First-principles data

Compound & Symmetry & System & Method & Remark & Atomic volume [Å³/atom] & experimental value \\
\hline
α-Bi$_2$Te$_3$ & - & +0.8% strain applied along the [0001] axis & GFN1-xTB (tight binding) & - & 30 & unstrained Bi2Te3 (R-3m): volume 33.95 Å³/atom (diffraction) \\
Ru-Al-Co compound RuAlCo & Pmm2 & - & PET-OMat-S (machine-learned potential) & not the ground state & 12 & - \\
platinum germanide (Pt$_8$Ge) & I4/mmm & - & PET-OMat-S (machine-learned potential) & - & 16 & - \\
Pd-Cu compound Pd$_4$Cu$_5$ & C2/m & - & DFT-PBEsol & - & 13 & - \\
MgCd2Zn2O5 & C2221 & - & DFT-PBEsol & - & 13 & - \\
aluminum titanium oxide (Al$_2$TiO$_5$) & Pnnm & - & PET-MAD-S 1.6 (machine-learned potential) & - & 12 & - \\
Al$_2$Ga$_3$PSb$_4$ & R3m & -3.6% strain applied along the [11$\bar{2}$0] axis & DFT-r2SCAN & - & 27 & - \\
lanthanum aluminum silicide (LaAl$_2$Si$_2$) & P$\bar{3}$m1 & - & SevenNet-0 (machine-learned potential) & - & 22 & - \\
Sr2RuAuZn6 & C2/m & - & HSE12s & doubtful & 23 & - \\
V-Ru-Cr-Pt compound VRuCrPt & Pmmm & - & MACE-MPA-0 (machine-learned potential) & - & 14 & - \\
Sr4CaZn & P4/mmm & - & r2SCAN+SOC & - & 45 & - \\
Hf-Zr-Ti-Pd compound Hf$_3$Zr$_2$TiPd$_6$ & Cmm2 & - & DFT-HSE06 & - & 18 & - \\
cubic SrSnO3 & Pm-3m & +1.5% biaxial strain in the (111) plane & SG4 & - & 14 & unstrained SrSnO3 (Pnma): volume 13.07 Å³/atom (diffraction) \\
CuSnBi2 & I-42d & - & PET-OMAD-S (machine-learned potential) & - & 32 & - \\
Au8Zn2Tl & C2/m & - & HISS & - & 18 & - \\
manganese rhodium germanide (Mn$_2$Rh$_3$Ge) & P$\bar{3}$m1 & P = 6 GPa & DFT-HSE06 & - & 14 & - \\